{"formula": "Al₈Pd₄Th", "sg": "I4/mmm", "xc": "PET-OMat-S (machine-learned potential)", "remark": "without LO-TO splitting", "top optical phonon [cm-1]": 375}
{"formula": "ordered AgCl₀.₅Br₀.₅", "sg": "R3̄m", "xc": "GGA-PBE", "remark": "without LO-TO splitting", "top optical phonon [cm-1]": 149}
{"formula": "layered NbLiO₂", "case": "+0.5% biaxial strain in the (0001) plane", "xc": "MACE-MPA-0 (machine-learned potential)", "remark": "without LO-TO splitting", "top optical phonon [cm-1]": 528}
{"formula": "TaScC₂", "sg": "R3̄m", "case": "+1.6% biaxial strain in the (0001) plane, other dimensions held", "xc": "PET-OMAD-S (machine-learned potential)", "remark": "without LO-TO splitting", "top optical phonon [cm-1]": 703}
{"formula": "AlGaInN₃", "sg": "P3m1", "xc": "PET-OMat-S (machine-learned potential)", "remark": "without LO-TO splitting", "top optical phonon [cm-1]": 772}
{"formula": "SnSrO₃", "sg": "Imma", "xc": "GGA-PBEsol", "remark": "without LO-TO splitting", "top optical phonon [cm-1]": 729}
{"formula": "ordered HfGeSe₀.₅S₀.₅", "sg": "P4mm", "xc": "PET-OMAD-S (machine-learned potential)", "remark": "without LO-TO splitting", "top optical phonon [cm-1]": 255}
{"formula": "AuB₃O₆", "sg": "C2", "case": "on the lattice of LaB3O6", "xc": "GGA-PBE", "remark": "without LO-TO splitting", "top optical phonon [cm-1]": 1343}
{"formula": "ZrSSe", "case": "sheet, +0.5% biaxial strain in its plane", "xc": "SevenNet-0 (machine-learned potential)", "remark": "without LO-TO splitting", "top optical phonon [cm-1]": 307}
{"formula": "CsCl-type MnNi", "case": "at 10 GPa", "xc": "GGA-PBEsol", "remark": "without LO-TO splitting", "top optical phonon [cm-1]": 284}
{"formula": "CdRbSb", "sg": "P4/nmm", "case": "-1.2% biaxial strain in the (001) plane", "xc": "r²SCAN", "remark": "without LO-TO splitting", "top optical phonon [cm-1]": 142}
{"formula": "Na₃PS₂Se₂", "sg": "Fmm2", "xc": "GGA-PBE", "remark": "without LO-TO splitting", "top optical phonon [cm-1]": 523}
{"formula": "ordered Sn₀.₂₅Ge₀.₂₅Si₀.₅O₂", "sg": "Pmmm", "xc": "rigid-ion Morse (force field)", "remark": "without LO-TO splitting", "top optical phonon [cm-1]": 982}
{"formula": "Zn₂CdS₃", "sg": "P3m1", "case": "-2.4% biaxial strain in the (0001) plane", "xc": "GGA-PBE", "remark": "without LO-TO splitting", "top optical phonon [cm-1]": 333}
{"formula": "ordered In₀.₂₅Sc₀.₂₅Al₀.₅N", "sg": "P3m1", "case": "at 3 GPa", "xc": "r²SCAN", "remark": "without LO-TO splitting", "top optical phonon [cm-1]": 788}
{"formula": "CuBa₂O₂Cl", "sg": "R3̄m", "case": "+2% biaxial strain in the (0001) plane, other dimensions held", "xc": "GGA-PBEsol", "remark": "without LO-TO splitting", "top optical phonon [cm-1]": 636}
{"formula": "ZrAl₂BaO₆", "sg": "R32", "case": "at 2 GPa", "xc": "GGA-PBEsol", "remark": "without LO-TO splitting", "top optical phonon [cm-1]": 760}
{"formula": "ordered K₀.₅Li₀.₅TaO₃", "sg": "R32", "xc": "MACE-MPA-0 (machine-learned potential)", "remark": "without LO-TO splitting", "top optical phonon [cm-1]": 907}
{"formula": "SnGaPbH", "sg": "P3m1", "xc": "r²SCAN", "remark": "without LO-TO splitting", "top optical phonon [cm-1]": 1350}
{"formula": "CdCl2", "sg": "R-3m", "xc": "RPBE+D3", "remark": "without LO-TO splitting", "top optical phonon [cm-1]": 213}
{"formula": "ceria (CeO2)", "sg": "Fm-3m", "xc": "GGA-PBEsol", "remark": "without LO-TO splitting", "top optical phonon [cm-1]": 433, "expt.": "highest zone-centre phonon 464 cm⁻¹ (cubic fluorite, ceramic, 300 K, Raman scattering)"}
{"formula": "Mo₃Nb", "sg": "P2/m", "xc": "PET-OMAD-S (machine-learned potential)", "remark": "without LO-TO splitting", "top optical phonon [cm-1]": 255}
{"formula": "orthorhombic Ca₂Si", "case": "-3% uniaxial strain along [010], other dimensions held", "xc": "GGA-PBEsol", "remark": "without LO-TO splitting", "top optical phonon [cm-1]": 275}
{"formula": "dhcp Al", "case": "at 1.5 GPa", "xc": "MEAM (force field)", "remark": "without LO-TO splitting", "top optical phonon [cm-1]": 320}